| Crystal | Space group | Case | Method | Atomic volume [Å^3/atom] | measured |
|---|---|---|---|---|---|
| tetragonal K<sub>2</sub>HgSe<sub>2</sub> | I4/mmm, #139 | - | PET-OMat-S (machine-learned potential) | 39.7 | - |
| NbAs2 | C2/m | - | rev-vdW-DF2 | 18.6 | volume = 18.01 Å³/atom (295 K, diffraction) |
| orthorhombic KSrI<sub>3</sub> | Cmcm, #63 | P = 8 GPa | DFT-r2SCAN | 32.3 | - |
| orthorhombic MnFe<sub>2</sub>Pb<sub>3</sub> | Cmmm, #65 | - | PET-OMat-S (machine-learned potential) | 20.2 | - |
| Ga2PSb | Cm | - | DFT-r2SCAN | 24.2 | - |
| monoclinic Rb<sub>2</sub>NaInI<sub>4</sub> | P2/m, #10 | -1.5% isotropic strain within the (100) plane | PET-OMAD-S+D3(BJ) (machine-learned potential) | 39.0 | - |
| tetragonal Mo<sub>2</sub>NbSi<sub>2</sub> | P4/mbm, #127 | - | DFT-r2SCAN | 14.8 | - |
| CsInW2O8 | P-3m1 | -1% biaxial strain in the (10-10) plane | SevenNet-l3i5 (machine-learned potential) | 21.8 | - |
| monoclinic V<sub>4</sub>NiPd | P2/m, #10 | - | HSE03 | 12.8 | - |
| BaHfP2O8 | P-3m1 | - | DFT-PBEsol | 14.9 | - |
| triclinic CuCd<sub>2</sub>As<sub>2</sub>O<sub>8</sub> | P-1, #2 | - | DFT-PBEsol | 13.7 | - |
| LiCu2BiS4 | I-42m | - | WC | 20.8 | - |